Computed values

optB88-vdW run on HfNi5Al4 (space group P4/mmm) finished: density of states within about 0.2 eV of the Fermi energy = 0.599 states/eV per atom
DFT-HSE06 run on Ca2HfZrO6 (space group C2/m) finished: mass density = 5.898 g cm⁻³, mean NN distance = 2.133 Å, unit-cell parameter a = 10.40 Å, b = 3.161 Å, c = 7.636 Å, lattice angle β of the conventional cell = 90.08 deg
AM05 run on KMg4Bi3 (space group P4/mmm) finished: E_f = -0.31 eV per atom
PET-OMAD-S (machine-learned potential) run on Sr (space group Im-3m) finished: V/N = 51.1 Å³ per atom; vs observed: Sr (Fm-3m): volume 56.32 Å³/atom (diffraction)